Calculated properties

r²SCAN gives RuNiCu [P4mm] (on the lattice of CoNiCu) a wavenumber of the lowest-lying optical phonon at the Brillouin zone centre (negative if imaginary) of 97.12 cm^-1.
r²SCAN predicts that Sr₂PdAg [P4/mmm] has a cell length a of 3.799 Å, a c lattice constant of 7.635 Å, a crystallographic density D_x of 5.870 g/cm³ and a mean nearest-neighbour (NN) spacing of 3.263 Å.
WC predicts that CuZn₂Ga [P4/mmm] has a DOS within ~0.2 eV of E_F of 0.295 states/eV per atom.
MACE-MPA-0 (machine-learned potential) gives Sc₂Zr₂Cd [I4/mmm] an elastic stiffness c44 of 53.51 GPa, a Voigt-Reuss-Hill Poisson ratio ν_VRH of 0.285, a polycrystalline P-wave velocity of 4.495 km/s, a transverse wave speed c_T in a polycrystalline solid of 2.466 km/s and a Debye temperature Θ_D from the average sound velocity of 287.8 K.
r²SCAN gives Lu₂PdAg [P4/mmm] (+1.5% uniaxial deformation along [110], cell otherwise fixed) a mean nearest-neighbour (NN) spacing of 2.991 Å, a shortest Pd nearest-neighbour distance of 2.969 Å and a longest Pd–neighbour distance in the first coordination sphere of 3.000 Å.
r²SCAN predicts that Zn₃MoO₆ [R3] (ε_biax = +2% in the (0001) plane) (remark: without LO-TO splitting) has a highest optical phonon frequency at Γ of 848 cm^-1.
PBEsol predicts that InAlSe₃ [Cc] has an electron band mass of 0.16 m_e.
PBEsol predicts that PdSnTe₂ [R-3m] has a Debye temperature Θ_D from the average sound velocity of 224.8 K.
PBEsol gives GaAlBP₃ [P3m1] (remark: without LO-TO splitting) a highest optical phonon frequency at Γ of 705 cm^-1.
r²SCAN+D3(BJ) predicts that ScVO4 [Cmcm] has an electron band mass of 1.15 m_e.
PBEsol gives Al₂In₂PAs₃ [C2/m] (ε_biax = +1.2% in the (001) plane) a longest As–neighbour distance in the first coordination sphere of 2.883 Å and a strain perpendicular to the (001) plane of -0.917 %.
HSE06 gives Sc₂Au₃Zn [P-3m1] a DOS within ~0.2 eV of E_F of 0.465 states/eV per atom.
r²SCAN predicts that AlAu [P-6m2] (3/3 superlattice) has a theoretical band gap E_g of 0.00 eV. Experimentally, AlAu (phase not stated) has a band gap of 0 eV (metallic, no gap).
rMS-RPBEl predicts that lanthanum(III) phosphate [I4₁/a] has a theoretical band gap E_g of 4.72 eV. In experiments on LaPO4 (P21/c), the optical gap is 8.0 eV (host exciton creation energy near 10 K).
r²SCAN predicts that HfTaMoRu [P4mm] has an E_form of -0.41 eV atom⁻¹.
r²SCAN predicts that HgZn₄SSe₄ [R3m] (ε_biax = +1% in the (10-10) plane) has a cell volume per atom of 23.6 Å3/atom.
HSE06 gives Rb₃Al₂GaBi₃H₃ [R3] (+3% uniaxial deformation along [1-100], cell otherwise fixed) a mean nearest-neighbour (NN) spacing of 2.221 Å.
LDA gives zinc-blende MgSe [F-43m] (-1.5% biaxial strain in the (001) plane) (remark: without LO-TO splitting) a highest optical phonon frequency at Γ of 288 cm^-1.
HSE06 gives V₅Pd [Cmmm] (under 4.5 GPa pressure) a theoretical band gap E_g of 0.00 eV.
rVV10 predicts that ScMnAsO [P4/nmm] (ε_biax = +1% in the (001) plane) has a DOS within ~0.2 eV of E_F of 0.408 states/eV per atom, a spin polarization P close to the Fermi level of -45.61 %, a maximum local spin moment of 1.766 Bohr magnetons, an E_strain of 1.685 meV per atom and an average in-plane stress (tensile positive) of 1.784 GPa.
MACE-MPA-0+D3(BJ) (machine-learned potential) gives gallium orthotantalate [F-43m] a cell volume per atom of 25.5 Å3/atom.
PBEsol predicts that Rb₂PdHg₂Cl₈ [C2/m] (+1.5% [010]/[001] shear strain) (remark: without LO-TO splitting) has a highest optical phonon frequency at Γ of 341 cm^-1.
MACE-MPA-0 (machine-learned potential) gives Hf4O [Pm-3m] an E_form of -1.11 eV atom⁻¹.
PBEsol gives CaSb₂SnO₆ [R3] (+1.5% [1-100]/[0001] shear strain) a mean nearest-neighbour (NN) spacing of 2.054 Å, a shortest O nearest-neighbour distance of 2.020 Å and a longest O–neighbour distance in the first coordination sphere of 2.212 Å.
HSE06 predicts that CaCoAlSi₂ [I-4m2] has an E_form of -0.31 eV atom⁻¹.
HISS predicts that CGe2Si5 [I-42m] has a cell volume per atom of 17.4 Å3/atom.
HSE06+BSE predicts that double perovskite strontium aluminum tantalate (under 2.5 GPa pressure) has a binding energy of the lowest Q = 0 exciton of 0.720 eV and an index of refraction n at a wavelength of 589 nm accounting for electron-hole attraction of 2.121.
PET-OMat-S+D3(BJ) (machine-learned potential) predicts that AgHSe [Aem2] (remark: without LO-TO splitting) has a highest optical phonon frequency at Γ of 2256 cm^-1.
PBEsol gives Ba₅MgS₆ [C2/m] a wavenumber of the lowest-lying optical phonon at the Brillouin zone centre (negative if imaginary) of 17.29 cm^-1, an orientationally averaged electronic relative permittivity ε_r,∞ of 5.238 and a zero-frequency electronic refractive index (directional average) of 2.289.
PET-OMAD-S (machine-learned potential) predicts that TiNb₂N₃ [P6₃mc] has a bulk modulus B_0 of 220 GPa.
MACE-MPA-0 (machine-learned potential) gives Nb₆Ga₂C [P4/mmm] a wavenumber of the lowest-lying optical phonon at the Brillouin zone centre (negative if imaginary) of 66.67 cm^-1.
GLLB-SC predicts that Be₂SSe [P-4m2] (uniaxially strained by -0.8% along [110]) has a theoretical direct gap E_g,dir of 4.289 eV.